With r²SCAN+rVV10, we obtain for GeSi6C3 (R3m) a heat of formation of 0.2 eV per atom.

When ScSe (Fm-3m) is measured, the volume is 20.09 Å³/atom (diffraction). Calculations on hexagonal scandium monoselenide (P6_3/mmc, no. 194) with PET-OMat-S (machine-learned potential) yield a cell volume per atom of 21 Å³/atom.

Calculations on orthorhombic Mn5Ni7 intermetallic (Cmmm, no. 65) with DFT (r2SCAN) yield an electronic DOS in a window of about ±0.4 eV centered on the Fermi energy of 0.639 states/eV per atom, a degree of spin polarisation around EF of -48.24 %, a shear modulus (VRH average) of 59.68 GPa, a Hill-averaged Young's modulus of 158.2 GPa, a largest single-site spin moment (m_max) of 3.742 μ_B and a ν (Hill average) of 0.325.

With DFT (r2SCAN), we obtain for SnGe6Se3Te4 (R3m) (remark: doubtful: the gap is so narrow that the bands may be inverted) a hole effective mass mh* harmonically averaged over directions of 1.209 mₑ.

Calculations on tetragonal Pd4Co5 intermetallic (I4/mmm, no. 139) with SOGGA yield a cell volume per atom of 12 Å³/atom.

With hybrid DFT (HSE06), we obtain for tetragonal GeO3Ti (P4mm, no. 99) a cell volume per atom of 13 Å³/atom.

With WC, we obtain for rhombohedral SrCa3MgIn3 intermetallic (R3m, no. 160) (R3m order with 50% unlike pairs) an electronic DOS in a window of about ±0.4 eV centered on the Fermi energy of 0.533 states/eV per atom.

With hybrid DFT (HSE06), we obtain for SrAu2GeS2Se2 (P21212) a heat of formation of -0.8 eV per atom.